Within PW91, Na4BaS2Br2 (P4/mmm) is found to have a hole conductivity effective mass (directional harmonic mean) of 1.489 m₀.
Within HSE03, a sheet of WMoSe4 is found to have an ionization potential (IP) of 5.50 eV.
monoclinic ZrNi3GeSi3 (Pm, no. 6) was studied in DFT (PBEsol), where its theoretical density equals 6.336 g/cm^3, its average distance from each atom to its closest neighbor equals 2.339 Å, its lattice parameter a equals 5.003 Å, its lattice parameter b equals 3.497 Å, its lattice parameter c equals 6.554 Å and its conventional unit cell angle β equals 104.2 degrees.
tetragonal ScInN2 (P4/mmm, no. 123) (-3% axial strain in the [110] direction) was studied in DFT (PBEsol), where its ΔE vs. the undeformed cell equals 10.27 meV/atom and its σ_uniaxial (tensile > 0) equals -9.555 GPa.
rhombohedral Ag (R-3m, no. 166) was studied in DFT (PBEsol), where its volume equals 16.7 A^3/atom. Measurements on Ag (Fm-3m) find a volume of 16.87 Å³/atom (diffraction).
AlGaAs2 (P3m1) was studied in DFT (PBEsol) (remark: doubtful), where its direction-averaged optical dielectric constant equals 11.76 and its direction-averaged n(0) equals 3.429.
monoclinic MnFe7 (P2/m, no. 10) (+3% biaxial strain parallel to (001)) was studied in DFT (PBE), where its volume equals 11.9 A^3/atom.
ZnO (P6422) was studied in DFT (PBE), where its theoretical smallest valence-to-conduction band gap at the same k-point equals 0.679 eV. Experiment gives ZnO (P63mc) a band gap of 3.3 eV (298 K).
Within DFT (PBEsol), ZrSiC2 (R3m) (at 2.5 GPa) is found to have a volume of 13.0 A^3/atom.
2H-CuInO2 (P63/mmc, no. 194) was studied in GW (G0W0@PBEsol), where its theoretical energy gap equals 1.48 eV.
cubic Rh3O4 (Fd-3m, no. 227) was studied in vdW-DF-cx, where its mean density of states in a window of roughly ±0.4 eV centred on EF equals 0.862 states/eV per atom.
Within DFT (PBE), cubic Ba4GeBr4 (P-43m, no. 215) is found to have an E_f of -1.66 eV/atom.